DFT results

RuPt2Al4 [R-3m] (+2% uniaxial strain along [0001]) was studied in v2-sregTM, where its electronic DOS in a window of about ±0.2 eV centered on the Fermi energy equals 0.257 states/eV per atom.
Within HSE06, TaAu [P4/nmm] (-1.2% uniaxial strain parallel to [100]) is found to have an electronic DOS in a window of about ±0.2 eV centered on the Fermi energy of 0.584 states/eV per atom, an avg. Fermi velocity vF of 5.477 10⁵ m/s and a σ_uniaxial (tensile > 0) of -2.756 GPa.
Within vdW-DF2, LaZrBi [P4/nmm] is found to have an electronic DOS in a window of about ±0.2 eV centered on the Fermi energy of 1.109 states/eV per atom.
Within r2SCAN, ScPdAg [Cmcm] (shear strain of +4.5% between the [010] and [100] directions) is found to have an electronic DOS in a window of about ±0.2 eV centered on the Fermi energy of 0.458 states/eV per atom, a strain energy of 6.251 meV atom⁻¹ and a tangential stress of 2.578 GPa.
HfZr2 [P6/mmm] ((0001)-plane biaxial strain: -1.5%, cell clamped out of plane) was studied in PBEsol, where its electronic DOS in a window of about ±0.2 eV centered on the Fermi energy equals 0.734 states/eV per atom, its avg. Fermi velocity vF equals 4.075 10⁵ m/s, its strain energy equals 8.320 meV atom⁻¹ and its mean in-plane stress σ∥ (positive = tensile) equals -4.248 GPa.
VSn2Se4Te2 [C2/m] was studied in r2SCAN+SOC (remark: not the ground state), where its electronic DOS in a window of about ±0.2 eV centered on the Fermi energy equals 0.591 states/eV per atom, its largest on-site spin moment equals 1.848 Bohr magnetons and its largest absolute orbital contribution to an atom's magnetic moment equals 0.064 Bohr magnetons.
CrIr3 [Pm-3m] was studied in r2SCAN+SOC, where its electronic DOS in a window of about ±0.2 eV centered on the Fermi energy equals 0.686 states/eV per atom, its largest on-site spin moment equals 2.479 Bohr magnetons and its largest absolute orbital contribution to an atom's magnetic moment equals 0.091 Bohr magnetons.
VNbMoP3 [R3] (+0.8% biaxial strain in the (0001) plane) was studied in r2SCAN+D3(BJ)-ATM, where its electronic DOS in a window of about ±0.2 eV centered on the Fermi energy equals 0.479 states/eV per atom, its strain energy equals 1.513 meV atom⁻¹ and its mean in-plane stress σ∥ (positive = tensile) equals 2.255 GPa.
ScAlSi [I4/mmm] was studied in SG4, where its electronic DOS in a window of about ±0.2 eV centered on the Fermi energy equals 0.426 states/eV per atom.
ScHfP2 [P4/mmm] was studied in rev-vdW-DF2, where its electronic DOS in a window of about ±0.2 eV centered on the Fermi energy equals 0.334 states/eV per atom and its avg. Fermi velocity vF equals 7.329 10⁵ m/s.
Hf3TaNi2 [Fmm2] was studied in HSEsol, where its electronic DOS in a window of about ±0.2 eV centered on the Fermi energy equals 0.582 states/eV per atom.
Within vdW-DF-cx, WRuIr2 [Ama2] (remark: doubtful) is found to have an electronic DOS in a window of about ±0.2 eV centered on the Fermi energy of 0.417 states/eV per atom.
TaNi5 [F-43m] was studied in MVS, where its electronic DOS in a window of about ±0.2 eV centered on the Fermi energy equals 0.753 states/eV per atom.
Within PBEsol, MnCoNiZn [F-43m] is found to have an electronic DOS in a window of about ±0.2 eV centered on the Fermi energy of 0.505 states/eV per atom, an avg. Fermi velocity vF of 2.174 10⁵ m/s, a spin polarization near EF of 65.74 %, a VRH shear modulus G of 83.25 GPa, a Young's modulus (Voigt–Reuss–Hill average) of 218.8 GPa and an elastic stiffness constant C11 of 241.5 GPa.
Within rVV10, ZrMoS4 [Pm] ((001)-plane biaxial strain: +3%, cell clamped out of plane) is found to have an electronic DOS in a window of about ±0.2 eV centered on the Fermi energy of 0.744 states/eV per atom, a strain energy of 22.40 meV atom⁻¹ and a mean in-plane stress σ∥ (positive = tensile) of 5.506 GPa.
Au2CuAl [Cmmm] was studied in HSE06, where its electronic DOS in a window of about ±0.2 eV centered on the Fermi energy equals 0.217 states/eV per atom and its avg. Fermi velocity vF equals 13.92 10⁵ m/s.
Within r2SCAN+D3(BJ), Ag3AsSe4 [P-43m] (-2.4% isotropic strain within the (111) plane) is found to have an electronic DOS in a window of about ±0.2 eV centered on the Fermi energy of 0.359 states/eV per atom.
Within PBEsol, Ti4Nb3 [R-3m] is found to have an electronic DOS in a window of about ±0.2 eV centered on the Fermi energy of 1.510 states/eV per atom, a VRH shear modulus G of 25.38 GPa, a Young's modulus (Voigt–Reuss–Hill average) of 71.67 GPa, an elastic stiffness constant C11 of 184.4 GPa, an elastic stiffness constant C12 of 99.72 GPa and an elastic stiffness constant C13 of 118.1 GPa.
Within MS0, face-centered cubic gold (+1.5% strain along the [111] axis, no transverse cell relaxation) is found to have an electronic DOS in a window of about ±0.2 eV centered on the Fermi energy of 0.283 states/eV per atom, an avg. Fermi velocity vF of 13.46 10⁵ m/s, a directionally averaged bare plasma frequency of 8.988 eV, an in-plane Drude plasma frequency of 9.027 eV, a c-axis Drude plasma frequency of 8.910 eV and a ⟨ρλ⟩ (orientational average) of 8.347 10⁻¹⁶ Ω m². In experiments on unstrained Au (Fm-3m), the plasma energy is 8.83 eV (optical constants), the plasma energy is 8.45 eV (Drude fit to optical data) and the plasma energy is 9 eV.
Within LDA (VWN)+SOC, MoNi2Al [P4/mmm] (+4.5% shear strain between [110] and [001]) is found to have an electronic DOS in a window of about ±0.2 eV centered on the Fermi energy of 0.774 states/eV per atom and an avg. Fermi velocity vF of 3.800 10⁵ m/s.
Within PBEsol, WNbCN [Pmma] is found to have an electronic DOS in a window of about ±0.2 eV centered on the Fermi energy of 0.244 states/eV per atom.
LaIrSiP [P4/nmm] was studied in OFR2 (remark: doubtful: the cell isn't fully relaxed), where its electronic DOS in a window of about ±0.2 eV centered on the Fermi energy equals 0.350 states/eV per atom.
BaFe2Si2N [I4/mmm] was studied in r2SCAN+SOC, where its electronic DOS in a window of about ±0.2 eV centered on the Fermi energy equals 0.449 states/eV per atom, its largest on-site spin moment equals 2.184 Bohr magnetons and its largest absolute orbital contribution to an atom's magnetic moment equals 0.055 Bohr magnetons.
Within r2SCAN, hafnium digermanide [Fddd] (same cell size and shape as TiGe2) is found to have an electronic DOS in a window of about ±0.2 eV centered on the Fermi energy of 0.260 states/eV per atom.